{"compound": "ordered Zr0.5Ti0.5O2", "space_group": "C2, No. 5", "system": "biaxial ε∥ = -3%, (001) plane", "method": "DD-PBE0", "calculated band gap Eg [eV]": 4.23, "lab value": "unstrained Zr0.5Ti0.5O2 (alloy, Pbcn): band gap 3.65 eV (diffuse reflectance at room temperature)"}
{"compound": "In3Al2PAs4", "space_group": "R3m", "method": "LDA", "orientationally averaged effective hole mass (harmonic average) [m_e]": 0.103}
{"compound": "Fe2C", "space_group": "I4/mcm, No. 140", "method": "WC", "net magnetic moment μ [μB per atom]": 1.15, "lab value": "Fe2C (χ, C2/c): saturation moment per atom 1.17 μB"}
{"compound": "In2S2Te", "space_group": "Immm, No. 71", "method": "PBEsol", "remark": "without LO-TO splitting", "highest phonon wavenumber at q = 0 (without LO–TO splitting) [cm^-1]": 282}